## bcc Pd
DFT (PBEsol) results
calculated density: 12.00 g/cm³
average nearest-neighbor distance ⟨dNN⟩: 2.674 Å
lattice parameter a: 3.088 Å
shortest Pd nearest-neighbor distance: 2.674 Å
lab value: Pd (Fm-3m): density = 12 g/cm³ (at STP)

## L21 Ni2MnSn
DFT (PBE) results
calculated density: 8.690 g/cm³
average nearest-neighbor distance ⟨dNN⟩: 2.624 Å
lattice parameter a: 6.059 Å
⟨dNN⟩ (Sn site, 8-fold coordination): 2.624 Å
lab value: a = 6.05 Å (L2_1 Heusler, 300 K, powder XRD)

## monoclinic Lu2O3
DFT (PBE) results
calculated density: 9.945 g/cm³
average nearest-neighbor distance ⟨dNN⟩: 2.206 Å
lattice parameter a: 13.94 Å
lattice parameter b: 3.422 Å
c-axis lattice parameter: 8.505 Å
conventional unit cell angle β: 100.6 °
lab value: Lu2O3 (phase not stated): density = 9.42 g/cm³ (cubic)

## K2SeBr6 (space group Fm-3m), ε_[110] = +1%, uniaxial
DFT-LDA results
calculated density: 4.096 g/cm³
average nearest-neighbor distance ⟨dNN⟩: 2.773 Å
shortest Se nearest-neighbour distance: 2.544 Å
maximum first-shell Se–neighbour separation r_max: 2.547 Å
average lateral strain: -0.304 %

## ScYAl2N4 (space group P-42m)
DFT (PBEsol) results
calculated density: 3.872 g/cm³
average nearest-neighbor distance ⟨dNN⟩: 1.997 Å
lattice parameter a: 4.699 Å
c-axis lattice parameter: 4.737 Å
⟨dNN⟩ (Y site, 4-fold coordination): 2.194 Å

## AuLi (space group P63/mmc)
DFT (PBEsol) results
calculated density: 9.428 g/cm³
lattice parameter a: 3.936 Å

## GaTaO4 (space group Cmc21), at 5 gigapascals
DFT (PBEsol) results
calculated density: 7.265 g/cm³
average nearest-neighbor distance ⟨dNN⟩: 1.889 Å
⟨dNN⟩ (Ga site, 7-fold coordination): 2.238 Å

## Ga2InPAs2 (space group I-4m2)
DFT (PBEsol) results
calculated density: 5.125 g/cm³
average nearest-neighbor distance ⟨dNN⟩: 2.451 Å
lattice parameter a: 4.037 Å
c-axis lattice parameter: 17.30 Å
⟨dNN⟩ (In site, 4-fold coordination): 2.595 Å

## TaTi2C2N (space group P-3m1)
DFT (PBEsol) results
calculated density: 8.630 g/cm³
average nearest-neighbor distance ⟨dNN⟩: 2.150 Å
lattice parameter a: 3.060 Å
c-axis lattice parameter: 7.468 Å
⟨dNN⟩ (Ta site, 6-fold coordination): 2.196 Å

## InAl2N3 (space group P3m1)
DFT (PBEsol) results
calculated density: 4.835 g/cm³
average nearest-neighbor distance ⟨dNN⟩: 1.922 Å
lattice parameter a: 3.229 Å
c-axis lattice parameter: 8.018 Å
⟨dNN⟩ (Al site, 4-fold coordination): 1.935 Å

## ZrMoN2 (space group P4/mmm)
DFT (PBEsol) results
calculated density: 8.297 g/cm³
average nearest-neighbor distance ⟨dNN⟩: 2.205 Å
lattice parameter a: 3.118 Å
c-axis lattice parameter: 4.430 Å
⟨dNN⟩ (Mo site, 6-fold coordination): 2.208 Å

## ReB2-type RuB2 (space group P63/mmc)
DFT (PBEsol) results
calculated density: 7.753 g/cm³
average nearest-neighbor distance ⟨dNN⟩: 1.957 Å
lattice parameter a: 2.896 Å
c-axis lattice parameter: 7.235 Å
⟨dNN⟩ (Ru site, 8-fold coordination): 2.196 Å
lab value: RuB2 (Pmmn): density = 7.567 g/cm³ (X-ray)

## KF (space group Fm-3m)
DFT (PBEsol) results
calculated density: 2.594 g/cm³
average nearest-neighbor distance ⟨dNN⟩: 2.649 Å
lattice parameter a: 5.299 Å
⟨dNN⟩ (K site, 6-fold coordination): 2.649 Å
lab value: density = 2.48 g/cm³ (cubic, 298 K), a = 5.35 Å (rock-salt, 298 K)

## RuMo2 (space group I4/mmm)
DFT (PBEsol) results
calculated density: 10.96 g/cm³
average nearest-neighbor distance ⟨dNN⟩: 2.701 Å
lattice parameter a: 2.718 Å
c-axis lattice parameter: 12.01 Å
⟨dNN⟩ (Ru site, 8-fold coordination): 2.701 Å

## CaPb2Sb2 (space group P-3m1)
DFT (PBEsol) results
calculated density: 7.033 g/cm³
average nearest-neighbor distance ⟨dNN⟩: 3.186 Å
lattice parameter a: 5.280 Å
c-axis lattice parameter: 6.827 Å
⟨dNN⟩ (Pb site, 4-fold coordination): 3.144 Å

## SnSiO4 (space group I-4)
DFT (PBEsol) results
calculated density: 3.265 g/cm³
average nearest-neighbor distance ⟨dNN⟩: 1.686 Å
lattice parameter a: 5.260 Å
c-axis lattice parameter: 7.750 Å
⟨dNN⟩ (Sn site, 4-fold coordination): 1.942 Å

## Nb3Ir (space group Pm-3n)
DFT (PBE) results
calculated density: 11.37 g/cm³
average nearest-neighbor distance ⟨dNN⟩: 2.657 Å
lattice parameter a: 5.162 Å
⟨dNN⟩ (Ir site, 12-fold coordination): 2.885 Å
lab value: density = 11.52 g/cm³, a = 5.139 Å (A15)

## Li2MgSi2O6 (space group R-3), at 6 gigapascals
DFT (PBE) results
calculated density: 3.338 g/cm³
average nearest-neighbor distance ⟨dNN⟩: 1.837 Å
shortest Li nearest-neighbour distance: 2.023 Å
maximum first-shell Li–neighbour separation r_max: 2.023 Å
volume strain εV: -18.18 %

## FeSe (space group Pnma)
rev-vdW-DF2 results
calculated density: 8.015 g/cm³
average nearest-neighbor distance ⟨dNN⟩: 2.334 Å
lattice parameter a: 5.382 Å
lattice parameter b: 3.534 Å
c-axis lattice parameter: 5.874 Å
shortest Fe nearest-neighbor distance: 2.334 Å
lab value: FeSe (P4/nmm): density = 6.7 g/cm³ (300 K)

## Cd4Mg2SeS5 (space group P3m1)
DFT (PBEsol) results
calculated density: 4.160 g/cm³
average nearest-neighbor distance ⟨dNN⟩: 2.497 Å
lattice parameter a: 4.110 Å
c-axis lattice parameter: 20.12 Å
⟨dNN⟩ (Mg site, 4-fold coordination): 2.473 Å

## Ba3Sn3SiGe2 (space group R32)
DFT (PBE) results
calculated density: 5.364 g/cm³
average nearest-neighbor distance ⟨dNN⟩: 3.034 Å
lattice parameter a: 8.267 Å
c-axis lattice parameter: 14.77 Å
⟨dNN⟩ (Sn site, 3-fold coordination): 2.756 Å

## CuCd (space group Pm-3m), +1.5% biaxial strain in the (001) plane
r2SCAN meta-GGA results
calculated density: 9.283 g/cm³
average nearest-neighbor distance ⟨dNN⟩: 2.735 Å
shortest Cu nearest-neighbour distance: 2.735 Å
maximum first-shell Cu–neighbour separation r_max: 2.735 Å
strain perpendicular to the (001) plane: -2.611 %

## C11b NbSi2
DFT (PBEsol) results
calculated density: 5.692 g/cm³
average nearest-neighbor distance ⟨dNN⟩: 2.671 Å
lattice parameter a: 3.257 Å
c-axis lattice parameter: 8.202 Å
⟨dNN⟩ (Si site, 10-fold coordination): 2.688 Å
lab value: NbSi2 (CrSi2 type, P6222): density = 5.652 g/cm³ (X-ray)

## 4H-Ag (space group P63/mmc), started as P63/mmc
DFT (PBEsol) results
calculated density: 10.72 g/cm³
average nearest-neighbor distance ⟨dNN⟩: 2.865 Å
lattice parameter a: 2.875 Å
c-axis lattice parameter: 9.343 Å
shortest Ag nearest-neighbor distance: 2.865 Å
lab value: a = 2.886, c = 10 Å (diffraction); Ag (Fm-3m): density = 10.5 g/cm³ (bulk)

## CdMg3Sn2O8 (space group Imm2)
DFT (PBEsol) results
calculated density: 5.356 g/cm³
average nearest-neighbor distance ⟨dNN⟩: 2.058 Å
lattice parameter a: 6.144 Å
lattice parameter b: 6.327 Å
c-axis lattice parameter: 8.784 Å
mean first-shell distance at the Mg site: 2.095 Å

## HfSi5C3Ge3 (space group Pm)
DFT (PBEsol) results
calculated density: 5.227 g/cm³
average nearest-neighbor distance ⟨dNN⟩: 2.048 Å
lattice parameter a: 7.428 Å
lattice parameter b: 3.015 Å
c-axis lattice parameter: 8.414 Å
conventional unit cell angle β: 105.0 °

## CdBi2 (space group I4122)
r2SCAN meta-GGA results
calculated density: 8.394 g/cm³
average nearest-neighbor distance ⟨dNN⟩: 2.996 Å
lattice parameter a: 8.930 Å
c-axis lattice parameter: 5.263 Å
⟨dNN⟩ (Bi site, 4-fold coordination): 3.009 Å

## LaYTi2S6 (space group Fm-3m)
DFT (PBEsol) results
calculated density: 4.316 g/cm³
average nearest-neighbor distance ⟨dNN⟩: 2.507 Å
lattice parameter a: 9.260 Å
⟨dNN⟩ (S site, 2-fold coordination): 2.315 Å

## InSb3Se3Te3 (space group Cm)
PBE+D3(BJ) results
calculated density: 6.247 g/cm³
average nearest-neighbor distance ⟨dNN⟩: 2.761 Å
lattice parameter a: 14.66 Å
lattice parameter b: 4.056 Å
c-axis lattice parameter: 9.867 Å
conventional unit cell angle β: 94.61 °

## InBiS2 (space group P3m1), at 3 gigapascals
rev-vdW-DF2 results
remark: doubtful
calculated density: 5.437 g/cm³
average nearest-neighbor distance ⟨dNN⟩: 2.675 Å
shortest S nearest-neighbour distance: 2.547 Å
maximum first-shell S–neighbour separation r_max: 2.807 Å
volume strain εV: -19.44 %

## HfRuWN3 (space group I4mm)
DFT (PBEsol) results
calculated density: 13.03 g/cm³
average nearest-neighbor distance ⟨dNN⟩: 2.027 Å
lattice parameter a: 3.131 Å
c-axis lattice parameter: 13.13 Å
mean first-shell distance at the W site: 1.917 Å

## MnFe2CoPd2 (space group P2/m)
DFT (PBE) results
calculated density: 9.006 g/cm³
average nearest-neighbor distance ⟨dNN⟩: 2.516 Å
lattice parameter a: 4.426 Å
lattice parameter b: 2.807 Å
c-axis lattice parameter: 6.641 Å
conventional unit cell angle β: 101.5 °